First-principles data

- SrPt₄Sn [No. 216]: PBEsol mean atomic volume 18.6 Å3/atom
- Ni₂Pd₄Cu₃In₃ [No. 156], P = 9 GPa: r2SCAN (remark: doubtful: the average over energy may be far from the value at the Fermi level itself, and can even change the other way) density of electronic states g(E) within roughly 0.4 eV on either side of the Fermi level 0.479 states/eV per atom
- In2AlAs2Sb [P-3m1], -1% biaxial strain in the (0001) plane: PBEsol density of electronic states g(E) within roughly 0.2 eV on either side of the Fermi level 0.457 states/eV per atom, energy difference ΔE with respect to the unstrained lattice 1.305 meV/atom, mean in-plane stress (negative in compression) -0.875 GPa
- Ti₈FeCo₃In₄ [No. 1], P = 4 GPa: r2SCAN longest In bond length in the first coordination shell 3.107 Å, volume change -3.250 %
- Hf2Sn2S5Se3 [P3m1]: HSE06+D3 theoretical lowest direct band-gap energy E_dir 2.174 eV
- V₂RhCo [No. 123]: PET-OMat-S (machine-learned potential) G_Hill 74.77 GPa, E_Hill 200.5 GPa, elastic stiffness constant C11 344.2 GPa, elastic stiffness constant C12 93.64 GPa, elastic stiffness constant C13 177.6 GPa, elastic stiffness constant C33 308.7 GPa
- In₅GaN₅As [No. 156]: vdW-DF2 theoretical energy band gap 0.00 eV
- Sr₃Cd₂Sn₂ [No. 71]: PET-MAD-S 1.6 (machine-learned potential) G_Hill 20.69 GPa, E_Hill 51.35 GPa, VRH Poisson's ratio 0.241, longitudinal wave velocity of the polycrystalline aggregate 3.417 km/s, speed of sound (shear waves, polycrystal) 1.997 km/s, Debye temperature from elastic wave velocities 205.2 K
- VPt₄Ge₃ [No. 139], fixed VRu₄Ge₃ cell: PBEsol net magnetic moment μ 0.22 Bohr magnetons per atom
- C46H26Br6N8O12 [P-1], at 1.5 GPa: rVV10 a-axis length 9.879 Å, lattice parameter b 9.564 Å, c 11.88 Å, density 2.208 g/cc, ⟨d_NN⟩ 1.222 Å, minimum first-shell distance around C 1.083 Å
- brownmillerite-type Ca₂Al₂O₅: SevenNet-0 (machine-learned potential) mean atomic volume 11.6 Å3/atom
- La₂Au₆In [No. 225]: r2SCAN density 12.43 g/cc, ⟨d_NN⟩ 2.844 Å, a-axis length 9.441 Å, average of the 12 shortest interatomic distances from the La site 3.355 Å
- Zr8Ir5RhPd2 [Cm], on the lattice of Zr8Ir5RhCo2: HISS theoretical energy band gap 0.00 eV
- Ge2SnSiO8 [Pmmm], +1% uniaxial strain along [001]: optB86b-vdW theoretical lowest direct band-gap energy E_dir 1.647 eV
- bcc Zr: r2SCAN mean atomic volume 23.0 Å3/atom [measured: volume 23.72 Å³/atom (diffraction)]
- TiAu₂ [No. 139], shear strain of +3.6% between the [100] and [001] directions: PBEsol theoretical energy band gap 0.00 eV
- EuAu [No. 63], (001)-plane biaxial strain: -1.6%: PET-OMat-S (machine-learned potential) energy difference ΔE with respect to the unstrained lattice 2.386 meV/atom, mean in-plane stress (negative in compression) -0.901 GPa
- Lu2GeO2 [I4/mmm]: rSCAN density of electronic states g(E) within roughly 0.2 eV on either side of the Fermi level 0.327 states/eV per atom
- InAl₅P₂As₄ [No. 156], P = 1.5 GPa: r2SCAN CBM effective mass 0.34 m0
- scheelite-type BaWO₄: evGW0@r2SCAN theoretical lowest direct band-gap energy E_dir 7.487 eV
- CaLiBi [No. 129]: LAK (remark: doubtful: it includes the strain energy of another functional's geometry) ΔE_f -0.73 eV atom⁻¹
- MgIn₂O₄ [No. 64], fixed MgLa₂O₄ cell: HSE06 ⟨d_NN⟩ 2.111 Å, average of the 8 shortest interatomic distances from the In site 2.649 Å
- CsCrSb₂S₇ [No. 5]: LDA+U net magnetic moment μ 0.27 Bohr magnetons per atom
- V₃Zn₂ [No. 139], ε_[110] = +1.5%, uniaxial: r2SCAN density of electronic states g(E) within roughly 0.2 eV on either side of the Fermi level 0.639 states/eV per atom, energy difference ΔE with respect to the unstrained lattice -0.227 meV/atom, axial stress under uniaxial loading (tensile positive) -0.588 GPa